Simulation summary

PW91+SOC predicts that tetragonal InGaN₂ [P4̄m2] has an electron effective mass of 0.06 electron masses.
r²SCAN gives alpha-NiS (under 10 GPa pressure) a volume of 12 Å³ per atom. Measurements on NiS (P63/mmc) at ambient pressure find a volume of 13.60 Å³/atom (diffraction).
PBEsol gives hexagonal TiMoN₂ [P6̄m2] (remark: without LO-TO splitting) a highest zone-center phonon of 605 cm⁻¹.
PBEsol predicts that trigonal GaInP₂ [P3m1] has an electron effective mass of 0.09 electron masses. Experiment gives GaInP2 (alloy, F-43m) an electron mass of 0.092 m_e (film, optically detected cyclotron resonance).
RPBE predicts that tetragonal TiH₂ has a density of states within about 0.2 eV of the Fermi level of 0.440 states/eV per atom, a mean Fermi velocity of 2.241 10⁵ m/s, a Drude plasma energy (mean over directions) of 2.981 eV, a Drude plasma energy (in the basal plane) of 2.933 eV, a Drude plasma energy (along c) of 3.076 eV and a resistivity times mean free path, ρλ (mean over directions) of 15.38 10⁻¹⁶ Ω m².
rev-vdW-DF2 gives Hf2VN3 [P-3m1] (remark: doubtful) a density of states within about 0.2 eV of the Fermi level of 0.470 states/eV per atom.
r²SCAN predicts that tetragonal LuCu₂Si₂ [I4/mmm] (at the lattice parameters of CaCu₂Si₂) has a density of states within about 0.2 eV of the Fermi level of 0.230 states/eV per atom, a Drude plasma energy (mean over directions) of 5.183 eV, a Drude plasma energy (in the basal plane) of 5.136 eV, a Drude plasma energy (along c) of 5.277 eV, a resistivity times mean free path, ρλ (mean over directions) of 15.83 10⁻¹⁶ Ω m² and a resistivity times mean free path, ρλ (in the basal plane) of 17.18 10⁻¹⁶ Ω m².
PBEsol gives vacancy-ordered double perovskite Rb₂PtCl₆ a bulk modulus of 14 GPa.
PBEsol gives trigonal HfMoCN [P3m1] a phonon-limited resistivity at 300 K of 39 μΩ cm.
HSE06@PBE predicts that antifluorite K₂S has a theoretical smallest direct gap of 3.563 eV.
PBE gives half-Heusler TiNiSn a lowest optical phonon at the zone centre (negative if imaginary) of 221.8 cm⁻¹.
PBEsol gives CrB-type TaB a phonon-limited resistivity at 300 K of 9 μΩ cm. Measurements on TaB (Cmcm) find a resistivity of 100 μΩ cm (rhombic).
r²SCAN predicts that Ga3N2P [Imm2] has a theoretical band gap of 0.5 eV.
PBEsol gives tetragonal KNaI₂ [P4/mmm] a transverse speed of sound in a polycrystal of 1.449 km/s and an elastic Debye temperature of 142.8 K.
PET-MAD-S 1.6 (machine-learned potential) predicts that hexagonal ReB₂ (under 4 GPa pressure) has a volume of 9 Å³ per atom. When ReB2 (P63/mmc) at ambient pressure is measured, the volume is 9.08 Å³/atom (diffraction).
LDA predicts that rhombohedral InAlN₂ [R3̄m] has a bulk modulus of 228 GPa.